antifluorite sodium telluride was studied in PET-MAD-S 1.6 (machine-learned potential), where its cell volume per atom equals 32.0 Å3/atom. When it is measured, the volume is 32.60 Å³/atom (diffraction).

Within DFT-PBEsol, HfNi2Si2 (I4/mmm) is found to have a cell volume per atom of 13.2 Å3/atom.

LaZn5 (P6/mmm) was studied in DFT-PBEsol, where its cell volume per atom equals 17.4 Å3/atom. Measurements on it find a volume of 18.36 Å³/atom (296 K, diffraction).

antifluorite K2Se (Fm-3m) was studied in DFT-PBEsol, where its cell volume per atom equals 36.9 Å3/atom. Experimentally, it has a volume of 37.69 Å³/atom (diffraction).

Within DFT-PBEsol, HgZn2SSe2 (I-4m2) is found to have a cell volume per atom of 23.3 Å3/atom.

AlB2-type zirconium diboride (P6/mmm) was studied in DFT-r2SCAN, where its cell volume per atom equals 10.3 Å3/atom. In experiments on it, the volume is 10.18 Å³/atom (diffraction).

Hg2SeS (P-4m2) was studied in PET-OMAD-S (machine-learned potential), where its cell volume per atom equals 27.0 Å3/atom.

4H-Ag (P63/mmc) was studied in PET-OMat-S (machine-learned potential), where its cell volume per atom equals 17.8 Å3/atom. Experiment gives Ag (P63/mmc) a volume of 18.04 Å³/atom (diffraction).

LaAuGe (P63mc) (+0.75% biaxial strain in the (0001) plane) was studied in PET-MAD-S 1.6 (machine-learned potential) (remark: doubtful), where its cell volume per atom equals 24.1 Å3/atom. As measured, unstrained LaAuGe (P63mc) has a volume of 23.45 Å³/atom (diffraction).

TiSi2 (I4/mmm) was studied in DFT (LDA), where its cell volume per atom equals 13.6 Å3/atom. In the lab, TiSi2 (Fddd) shows a volume of 14.14 Å³/atom (diffraction).

HfTi2N3 (I4/mmm) was studied in optB88-vdW, where its cell volume per atom equals 10.4 Å3/atom.

Within PET-OMat-S (machine-learned potential), Li2CuSn (F-43m) is found to have a cell volume per atom of 15.6 Å3/atom. Measurements on it find a volume of 15.49 Å³/atom (diffraction).

B1 lithium fluoride was studied in DFT-PBE, where its cell volume per atom equals 8.6 Å3/atom. In the lab, it shows a volume of 8.17 Å³/atom (diffraction).

Within DFT-PBEsol, YSeH (P-6m2) ([11-20] axis strained uniaxially by +1.6%) is found to have a cell volume per atom of 16.1 Å3/atom.

BAl3As4 (R3m) was studied in DFT (LDA), where its cell volume per atom equals 20.1 Å3/atom.

Within DFT-PBEsol, cubic boron arsenide ((110)-plane biaxial strain: +1.2%) is found to have a cell volume per atom of 13.9 Å3/atom. In the lab, unstrained BAs (F-43m) shows a volume of 13.63 Å³/atom (diffraction).